Calculated properties

formula	symmetry	case	expt.	method	volume [Å³ per atom]
Au3SF2	Immm	+2.4% uniaxial strain along [100]	-	r²SCAN+D3(BJ)-ATM	16.8
α-SnS	-	-1.5% biaxial strain parallel to (001)	unstrained SnS (Pnma): volume 24.19 Å³/atom (diffraction)	DFT (LDA)	22.8
CdTlAsSe	R3m	-	-	TPSS	30.9
CdHgTl2Cl2 (cadmium mercury thallium chloride)	P-4m2	-	-	PET-OMat-S (machine-learned potential)	32.4
K2HgSnSe4 (potassium mercury tin selenide)	I-42m	-	volume 28.27 Å³/atom (diffraction)	PET-OMAD-S (machine-learned potential)	27.8
ordered ZnS0.4Te0.6	I-4m2	-	-	PBEsol+D3(BJ)	23.4
Mo-Al compound Mo3Al5	Cmmm	-	-	GAM	14.9
Cd2Si2P3Sb	C2	-	-	DFT-PBEsol	22.8
antiperovskite Ca3NBi	-	external pressure of 1 GPa	Ca3NBi (Pm-3m) at ambient pressure: volume 23.36 Å³/atom (diffraction)	PET-OMAD-S (machine-learned potential)	22.4
Hf2TiSSe5	Cm	external pressure of 6 GPa	-	SCAN+rVV10	21.0
rock-salt ScN	-	-	volume 10.94 Å³/atom (diffraction)	WC	11.1
CsCl-type ZnMn	-	-	volume 14.47 Å³/atom (diffraction)	PET-OMat-S (machine-learned potential)	13.6
LiCdInSe3 (lithium cadmium indium selenide)	Cm	+2.4% biaxial strain parallel to (001)	-	DFT-r2SCAN	27.6
Mg-Nb-Pt compound MgNbPt2	P4/mmm	-	-	DFT-PBEsol	15.6
tetradymite-type Bi2Se2Te	-	+1.5% biaxial strain parallel to (0001)	unstrained Bi2Se2Te (R-3m): volume 29.43 Å³/atom (diffraction)	rVV10	32.3
Cd2ZnO3 (cadmium zinc oxide)	Cc	external pressure of 2.5 GPa	-	DFT-r2SCAN	14.3